First-principles data

Y3Au2, (100) film, thickness t ≈ 8 Å by DFT (PBEsol) → DOS within ~0.2 eV of EF 1.164 states/eV per atom
Ta2Nb4N3 [C2/m] by DFT (PBE) → DOS within ~0.4 eV of EF 0.398 states/eV per atom
FeCoNi2 [Pmmm] by r2SCAN meta-GGA → magnetic moment per atom 1.5 μB per atom
ordered GeSe0.5S0.5 [Pmc2_1], sheet, 2L by DFT-LDA (remark: doubtful) → ionization energy 4.8 eV; vs measured: GeSe0.5S0.5 (alloy, Pnma): ionisation energy 5.6 eV (XPS)
CuPt-ordered Ga0.5Al0.5As, (11-20) face, 10.0 Å thick layer by PET-MAD-S 1.6 (machine-learned potential) → surface energy γ 0.8 J m⁻²
Bi4Sb2Te9, neutral antisite Bi on the Sb sublattice (Bi_{Sb}) in a sheet, periodic cell with 30 atoms by HSE06 hybrid DFT → EA 4.3 eV
RuNiAl4 [R-3m], (11-20) face, 8.1 Å thick layer by DFT (PBEsol) → DOS within ~0.2 eV of EF 0.469 states/eV per atom
A15 V3Si [Pm-3n] by DFT (PBE) (remark: doubtful: the average over energy may be far from the value at the Fermi level itself, and can even change the other way) → DOS within ~0.4 eV of EF 1.169 states/eV per atom
FeTi2S4 [C2/m], (001) face, 10.0 Å thick layer by r2SCAN meta-GGA (remark: doubtful: it includes the strain energy of another functional's geometry) → surface energy γ 1.8 J m⁻²
ordered Hf0.5Zr0.5O2 [Pc] by HSE06 hybrid DFT → computed minimum direct energy gap 5.958 eV
CdZnO2 [Pmc21] by DFT (PBE) → a 3.440 angstrom, unit-cell parameter b 6.071 angstrom, unit-cell parameter c 5.579 angstrom, density 5.979 g/cm^3, nearest-neighbor distance averaged over all atoms 2.057 angstrom, shortest interatomic distance d_min 1.992 angstrom
AgCuAl2 [R3m] by MACE-MPA-0 (machine-learned potential) → compression modulus 92 GPa
SnPtS2Se2 [Pm], P substituting for Se (next to 2 Pt and 1 Sn), 1 in 8 by PBE+D3(BJ) → a 5.147 angstrom, unit-cell parameter b 3.743 angstrom, unit-cell parameter c 6.427 angstrom, mean distance between the dopant and its 3 nearest neighbours 2.455 angstrom, relative change in mean atomic volume -3.314 %
Li2Sn5 [P4/mbm], (100) surface, 5.1 Å film by DFT (PBE) → work function φ 3.7 eV
IrAuIn4 [R-3m], (11-20) face, 4.6 Å thick layer by PET-MAD-S 1.6 (machine-learned potential) → surface energy γ 0.9 J m⁻²
hexagonal close-packed La, (0001) face, 14.9 Å thick layer by r2SCAN meta-GGA → surface energy γ 0.8 J m⁻²
Hf3Se5Te [Cm], sheet, 1L by PBE+D3(BJ) → nearest-neighbor distance averaged over all atoms 2.688 angstrom, thickness t measured between outermost atomic centres 3.479 angstrom, a 3.759 angstrom, unit-cell parameter b 19.54 angstrom
TiNbSi4 [F222] by DFT-LDA → DOS within ~0.4 eV of EF 0.273 states/eV per atom
TaW2Si6 [C2/m], (100) face, 11.9 Å thick layer by DFT (PBEsol) → computed band gap 0.0 eV
SnPt2Se6 [C2/m] by PBE+D3(BJ) → average layer spacing d_avg 5.606 angstrom
NaV3O8 [P2_1/m] by PW91 → computed largest spacing between adjacent energy levels near the Fermi level 1.595 eV, computed energy gap between occupied and unoccupied states 1.595 eV
LaCuPt4 [Cmmm] by DFT (PBEsol) → DOS within ~0.4 eV of EF 0.617 states/eV per atom, enthalpy of mixing ΔH_mix from the P6/mmm end members LaCu5 and LaPt5 -68.72 meV atom⁻¹
NiSi [Pmmn], (010) face, 11.4 Å thick layer by DFT (PBEsol) → nearest-neighbor distance averaged over all atoms 2.310 angstrom, slab thickness between the outermost nuclei 9.789 angstrom, shortest interatomic distance d_min 2.258 angstrom
RhCo [R-3m], (10-10) face, 6.1 Å thick layer by DFT (PBE) → nearest-neighbor distance averaged over all atoms 2.503 angstrom, slab thickness between the outermost nuclei 5.178 angstrom, shortest interatomic distance d_min 2.413 angstrom
CrTaO4 [Cmmm], Hf substituting for Ta (Hf_{Ta}), doped at 1 in 4, biaxially strained by -3% in the (001) plane (tetragonal {001}) by DFT (PBEsol) → total spin moment ms of the cell 11 μB, maximum atom-resolved spin moment 2.806 μB
rock-salt ScBi, (110) face, 10.5 Å thick layer by DFT (PBEsol) → surface energy γ 1.1 J m⁻²
InAl3AsBi3 [Cm], (010) face, 4.4 Å thick layer by DFT-LDA (remark: doubtful: it includes the strain energy of another functional's geometry) → surface energy γ 0.5 J m⁻²
Ti2C [R-3m], (11-20) surface, 6.2 Å film by DFT (PBE) → work function φ 3.1 eV
TaMoSeS3, sheet by DFT-LDA → DOS within ~0.4 eV of EF 0.549 states/eV per atom, mixing energy relative to isostructural TaMoSe4 and TaMoS4 sheets 7.343 meV atom⁻¹
ordered In0.75Ga0.25P [Amm2], neutral P vacancy (V_{P}) (next to 1 Ga and 3 In), 32-atom supercell, referenced to the pure elements by DFT (PBE) (remark: doubtful: it includes the strain energy of another functional's geometry) → ΔEf 2.2 eV
TiPtGe2 [Pmn2_1], (100) face, 3.7 Å thick layer by DFT (PBE) → ionization energy 4.2 eV
TaMoN2 [P3m1], O substituting for N (O_{N}) (site 2 of 4), 1 in every 16 substituted by r2SCAN+rVV10 → DOS within ~0.4 eV of EF 0.314 states/eV per atom